{"formula": "Ta2MgN3", "sg": "P63/mcm", "xc": "DFT (r2SCAN)", "K/μ": 1.34, "longitudinal sound velocity vL [km/s]": 7.13, "shear sound velocity [km/s]": 4.36, "mean acoustic wave velocity [km/s]": 4.81, "Debye temperature (ΘD) [K]": 660, "lower limit of lattice thermal conductivity [W/(m·K)]": 1.9}
{"formula": "MgSeO3·6H2O", "sg": "R3", "xc": "r2SCAN+rVV10", "K/μ": 2.75, "longitudinal sound velocity vL [km/s]": 4.86, "shear sound velocity [km/s]": 2.41, "mean acoustic wave velocity [km/s]": 2.70, "Debye temperature (ΘD) [K]": 393, "lower limit of lattice thermal conductivity [W/(m·K)]": 1.3}
{"formula": "Al8YSr3", "sg": "R3m", "xc": "DFT (r2SCAN)", "remark": "metallic, and in good metals electrons carry most of the heat", "K/μ": 1.32, "longitudinal sound velocity vL [km/s]": 5.83, "shear sound velocity [km/s]": 3.58, "mean acoustic wave velocity [km/s]": 3.95, "Debye temperature (ΘD) [K]": 416, "lower limit of lattice thermal conductivity [W/(m·K)]": 0.91}
{"formula": "Ni(BF4)2", "sg": "C2/c", "xc": "r2SCAN+U+rVV10", "K/μ": 1.46, "longitudinal sound velocity vL [km/s]": 3.01, "shear sound velocity [km/s]": 1.80, "mean acoustic wave velocity [km/s]": 1.99, "Debye temperature (ΘD) [K]": 262, "lower limit of lattice thermal conductivity [W/(m·K)]": 0.72}
{"formula": "SrHfWO6", "sg": "P-31c", "xc": "DFT (r2SCAN)", "K/μ": 2.22, "longitudinal sound velocity vL [km/s]": 4.82, "shear sound velocity [km/s]": 2.56, "mean acoustic wave velocity [km/s]": 2.86, "Debye temperature (ΘD) [K]": 349, "lower limit of lattice thermal conductivity [W/(m·K)]": 0.93}
{"formula": "monoclinic NbAlO4", "sg": "C2/m", "xc": "DFT (r2SCAN)", "K/μ": 2.34, "longitudinal sound velocity vL [km/s]": 8.36, "shear sound velocity [km/s]": 4.36, "mean acoustic wave velocity [km/s]": 4.88, "Debye temperature (ΘD) [K]": 639, "lower limit of lattice thermal conductivity [W/(m·K)]": 1.8}
{"formula": "AgBa6N2", "sg": "C2/m", "xc": "r2SCAN+rVV10", "remark": "metallic, and in good metals electrons carry most of the heat", "K/μ": 1.81, "longitudinal sound velocity vL [km/s]": 2.18, "shear sound velocity [km/s]": 1.23, "mean acoustic wave velocity [km/s]": 1.37, "Debye temperature (ΘD) [K]": 118, "lower limit of lattice thermal conductivity [W/(m·K)]": 0.22}
{"formula": "MnFe2Co3", "sg": "P4/mmm", "xc": "DFT (r2SCAN)", "remark": "metallic, and in good metals electrons carry most of the heat", "K/μ": 1.64, "longitudinal sound velocity vL [km/s]": 6.74, "shear sound velocity [km/s]": 3.91, "mean acoustic wave velocity [km/s]": 4.34, "Debye temperature (ΘD) [K]": 573, "lower limit of lattice thermal conductivity [W/(m·K)]": 1.6}
{"formula": "Au2P7", "sg": "C2/m", "xc": "DFT (r2SCAN)", "K/μ": 1.63, "longitudinal sound velocity vL [km/s]": 4.71, "shear sound velocity [km/s]": 2.73, "mean acoustic wave velocity [km/s]": 3.03, "Debye temperature (ΘD) [K]": 335, "lower limit of lattice thermal conductivity [W/(m·K)]": 0.78}
{"formula": "MgZn2-type Re2Tb", "xc": "DFT (r2SCAN)", "remark": "metallic, and in good metals electrons carry most of the heat", "K/μ": 4.47, "longitudinal sound velocity vL [km/s]": 4.19, "shear sound velocity [km/s]": 1.74, "mean acoustic wave velocity [km/s]": 1.97, "Debye temperature (ΘD) [K]": 221, "lower limit of lattice thermal conductivity [W/(m·K)]": 0.61}
{"formula": "cubic GeTe", "sg": "Fm-3m", "xc": "r2SCAN+rVV10", "K/μ": 1.14, "longitudinal sound velocity vL [km/s]": 4.32, "shear sound velocity [km/s]": 2.74, "mean acoustic wave velocity [km/s]": 3.02, "Debye temperature (ΘD) [K]": 302, "lower limit of lattice thermal conductivity [W/(m·K)]": 0.62, "experimental value": "GeTe (R3m): longitudinal speed of sound = 2.98 km/s (polycrystal, 300 K, resonant ultrasound), transverse speed of sound = 1.8 km/s (polycrystal, resonant ultrasound spectroscopy), mean speed of sound = 2.19 km/s (polycrystal, 295 K, ultrasonic pulse-echo), Debye temperature = 166 K (calorimetric, from liquid-helium-range heat capacity)"}
{"formula": "Sc4Sb2TeSe", "sg": "P2/m", "xc": "DFT (r2SCAN)", "remark": "metallic, and in good metals electrons carry most of the heat", "K/μ": 1.64, "longitudinal sound velocity vL [km/s]": 4.89, "shear sound velocity [km/s]": 2.83, "mean acoustic wave velocity [km/s]": 3.14, "Debye temperature (ΘD) [K]": 324, "lower limit of lattice thermal conductivity [W/(m·K)]": 0.70}